Calculated properties

L12 Cu3Au in Pm-3m, no. 221
functional: r2SCAN+rVV10
formation energy from the elements: -0.04 eV atom⁻¹
expt.: formation enthalpy -28.45 kJ/mol (quoted from Orr)

γ-CuBr
functional: LAK
formation energy from the elements: -0.44 eV atom⁻¹
expt.: formation enthalpy -105 kJ/mol (single crystal, 298.15 K)

C14 Laves phase NbFe2
functional: r2SCAN0
formation energy from the elements: 0.01 eV atom⁻¹
expt.: formation enthalpy -61.4 kJ/mol (C14)

ScCo2 in Fd-3m
functional: r2SCANh
formation energy from the elements: -0.19 eV atom⁻¹
expt.: formation enthalpy -97.49 kJ/mol (powder, direct synthesis calorimetry)